{"formula": "(0001) D019 Ni3Sn surface", "case": "10.5 Å thick layer", "xc": "DFT-r2SCAN", "remark": "doubtful", "density of states within about 0.2 eV of the Fermi level [states/eV per atom]": 0.797}
{"formula": "Ta2W2Se7Te", "sg": "P3m1", "case": "Br_Se defect (site 5 of 7), 1 of 21 replaced", "xc": "PBE+D3(BJ)", "lattice constant a [Å]": 3.381, "lattice constant c [Å]": 25.42, "mean distance from the doped site to its 3 nearest neighbours [Å]": 2.631, "change in volume per atom [%]": -0.561}
{"formula": "(11-20) HfTaN2 surface", "sg": "P-6m2", "case": "6.0 Å thick layer", "xc": "DFT-r2SCAN", "work function [eV]": 4.11}
{"formula": "TiRuO4", "sg": "Cmmm", "case": "(010) surface, 6.7 Å film", "xc": "DFT-r2SCAN", "theoretical band gap [eV]": 0.00}
{"formula": "YGaO3", "sg": "R-3c", "xc": "PBE0@PBE", "theoretical band gap [eV]": 6.02}
{"formula": "NiAs-type magnesium telluride", "sg": "P6_3/mmc", "case": "neutral O_i defect, 48-atom supercell, Mg-rich conditions", "xc": "MACE-MPA-0 (machine-learned potential)", "defect formation energy [eV]": -1.65}
{"formula": "La4N3HF2", "sg": "Pm", "xc": "TPSS", "theoretical band gap [eV]": 1.41}
{"formula": "Ni4GeSi3", "sg": "Pm", "xc": "PET-OMat-S (machine-learned potential)", "energy of formation [eV/atom]": -0.42}
{"formula": "CaFI", "sg": "P63/mmc", "xc": "SevenNet-0 (machine-learned potential)", "volume [Å³/atom]": 38.0}
{"formula": "Pt3Au2Ag", "sg": "Amm2", "xc": "DFT-PBEsol", "theoretical band gap [eV]": 0.00}
{"formula": "InAl2P3", "sg": "P3m1", "xc": "DFT-HSE06", "theoretical widest gap near the Fermi level [eV]": 1.962, "theoretical gap between filled and empty levels [eV]": 1.962}
{"formula": "LiFe6Ge4", "sg": "R-3m", "experiment": "volume 13.13 Å³/atom (diffraction)", "xc": "DFT-PBEsol", "remark": "not the ground state", "volume [Å³/atom]": 12.2}